## Tl6SiGeF14 in Cmmm
HSE06@PBE results
calculated smallest direct gap: 4.665 eV

## zinc-blende InP in F-43m, -2% biaxial strain in the (001) plane
HSE06@PBE results
calculated smallest direct gap: 1.121 eV
lab value: unstrained InP (sphalerite, F-43m): band gap 1.3 eV

## ordered ZnS0.75Se0.25 in P3m1, under biaxial strain of +1.5% in the (11-20) plane
r2SCAN meta-GGA results
calculated smallest direct gap: 2.017 eV

## CsCl-type CsBr in Pm-3m, P = 4 GPa
GW (G₀W₀@PBE) results
calculated smallest direct gap: 6.682 eV
lab value: CsBr (Pm-3m) at ambient pressure: band gap 7.3 eV

## TiSi2O6 in C222
PBE0 results
calculated smallest direct gap: 6.987 eV

## SnSeTe, 2D form
r2SCAN meta-GGA results
calculated smallest direct gap: 0.595 eV

## BaSrHfZrO6 in P4/nmm, +3% shear strain between [001] and [110]
GGA-PBEsol results
calculated smallest direct gap: 3.240 eV

## KCaHfNbO6 in F-43m
r2SCAN meta-GGA results
calculated smallest direct gap: 2.999 eV